Calculations on AlBO4Rb2 (space group F-43m, cubic) with DFT (r2SCAN) yield a mean atomic volume of 13.0 Å3/atom. With HSE06+D3, we obtain for InGaS3 (space group P-3m1) a theoretical band-gap energy of 1.69 eV. Measurements on InGaS3 (P61) find a band gap of 2.73 eV (imaging spectroscopic ellipsometry). Calculations on hexagonal close-packed osmium with DFT-PBE yield a mean atomic volume of 14.3 Å3/atom. In experiments on it, the volume is 13.98 Å³/atom (diffraction). Calculations on SiO2: α-quartz with 1 N and 1 O added, structure 6a3285 with PBEsol yield a relative energy (starting structure = 0) of -3.49 eV. With DFT (r2SCAN), we obtain for H6Li4Os (space group R-3c, rhombohedral) a mean atomic volume of 8.9 Å3/atom. With DFT-PBE, we obtain for LaTh2SbO4 (space group P4/mmm) a mean atomic volume of 19.1 Å3/atom. With DFT (r2SCAN), we obtain for Na3Al2(PO4)3 (space group C2/c) a self-trapped hole (STH) binding energy of 0.77 eV and a position of the hole polaron level relative to the valence band edge of 2.43 eV. With r²SCAN+rVV10, we obtain for Rb2Si12Yb5 (space group P-4m2, tetragonal) a crystallographic density D_x of 5.71 g cm⁻³, an energy relative to competing phases of 45 meV/atom, an E_coh per atom of 4.17 eV atom⁻¹ and a D(E_F) of 0.34 per eV per atom.